Calculated properties

DFT-PBEsol predicts that the NbGaO4 (010) surface (space group Cmmm, no. 65) (d_slab = 13.4 Å) has a surface energy of 0.28 J/m2. DFT (LDA) gives an In dopant on a Pb site (In_Pb) in L12 Pb3Na (doped with 8.33% indium) an electronic density of states near the Fermi level (within about 0.4 eV) of 0.438 states/eV per atom. DFT-PBE predicts that B19GeAl4Sb24 (space group P3m1) has an electronic density of states near the Fermi level (within about 0.4 eV) of 0.139 states/eV per atom. DFT-PBE gives a neutral Hf interstitial in Zr3Hf3N8 (space group Imm2) (28-atom cell, from the pure elements) an E_form of 0.90 eV. DFT-PBE predicts that Na3As-type Rb3As has a lattice parameter a of 6.174 Å, a lattice constant c of 10.89 Å, a volumetric mass density of 3.062 g/cm^3, an avg. NN distance rNN of 3.569 Å and a minimum interatomic distance of 3.565 Å. In experiments on it, a = 6.057, c = 10.73 Å (Na3As type). DFT-PBE gives a Pt dopant on a Ni site (Pt_Ni) (site 2 of 3) in NiFeB (space group Amm2, no. 38) (1/8 substitution) an electronic density of states near the Fermi level (within about 0.4 eV) of 0.819 states/eV per atom, a spin polarisation in the vicinity of the Fermi level of -33.81 %, a net spin magnetisation per cell of 16.17 μB and a largest local spin magnetic moment μ_spin of 2.048 μB. DFT-PBE gives Zr substituting for Hf in HfMoC2 (space group P-3m1) (1 in 9) a lattice parameter a of 3.156 Å, a lattice constant c of 5.549 Å, an average of the 6 shortest interatomic distances from the doping site of 2.354 Å and a per-atom volume change ΔV/V0 of 0.181 %. DFT (r2SCAN) predicts that Sc6Al3GaN10 (space group Amm2) has an average electron effective mass of 0.27 m₀. DFT-PBEsol predicts that a neutral O vacancy (site 3 of 3) in SiO2 (space group Ima2) (36-atom cell) has a calculated largest Eg near the Fermi energy of 5.329 eV and a calculated gap between the highest occupied and lowest unoccupied levels of 5.329 eV. Experimentally, undoped SiO2 (quartz, P3121) has a band gap of 9.3 eV (single crystal, 298 K, indirect). DFT-PBE predicts that Hf3P2Se3 (space group P-62m, no. 189) has an electronic density of states near the Fermi level (within about 0.4 eV) of 0.253 states/eV per atom. DFT (r2SCAN) gives the hexagonal close-packed Y (10-11) surface (d_slab = 13.6 Å) a work function φ of 3.21 eV. Experiment gives Y (P63/mmc) a work function of 3.1 eV (photoelectric measurement). PET-OMat-S+D3(BJ) (machine-learned potential) gives a Sn dopant on a Ga site (Sn_Ga) in ordered In0.75Ga0.25Se0.75S0.25 (space group P3m1, no. 156) (ε_biaxial = -1.6%, strain plane (0001) in the ordered-cell basis, doping level 1/4) an energy of substitution of 0.84 eV. DFT-PBEsol gives a neutral O vacancy (site 2 of 3) in GeSi3O8 (space group Cmmm) (24-atom cell, from the pure elements) an E_form of 5.40 eV. rSCAN predicts that the (010) surface of Sr3P4 (space group Fdd2) (8.6 Å film) has a calculated direct band gap of 1.242 eV. DFT (LDA) predicts that the NiIrSi2 (010) surface (space group Pmc2_1, no. 26) (d_slab = 6.0 Å) has an electronic density of states near the Fermi level (within about 0.2 eV) of 0.612 states/eV per atom. DFT (LDA) gives the zinc-blende AlP (110) surface (space group F-43m, no. 216) (d_slab = 5.8 Å) a valence band maximum below the vacuum level of 5.90 eV.